Ga1 La2 Pt3 Zn4 (#115) by r²SCAN -> mean atomic volume 19 Å³/atom
Cu1 Na3 Se4 Sn1 (#14) by r²SCAN+rVV10 -> mean atomic volume 25 Å³/atom; vs experiment: volume 25.19 Å³/atom (293 K, diffraction)
Au3 Pd1 Ti8 (#123) by r²SCAN -> mean atomic volume 17 Å³/atom
Co6 In5 Mn1 (#65) by r²SCAN -> mean atomic volume 15 Å³/atom
Ca1 Ga2 Mg1 Pd2 (#164) by r²SCAN -> mean atomic volume 19 Å³/atom
Hf1 In2 O8 Te1 (#65) by r²SCAN -> mean atomic volume 13 Å³/atom
Al2 Cu2 Ni1 Pd1 Ti2 (#115) by r²SCAN -> mean atomic volume 14 Å³/atom
CsEuO2 (P63/mmc) by r²SCAN -> mean atomic volume 19 Å³/atom
C14H12Br4Hg2N4 (P-1) by r²SCAN+rVV10 -> mean atomic volume 13 Å³/atom
At1 Br2 Y1 (#12) by r²SCAN+rVV10 -> mean atomic volume 38 Å³/atom
Ag1 Y3 Zn3 (#12) by r²SCAN -> mean atomic volume 23 Å³/atom
Bi1 Te1 Y2 (#166) by r²SCAN+rVV10 -> mean atomic volume 30 Å³/atom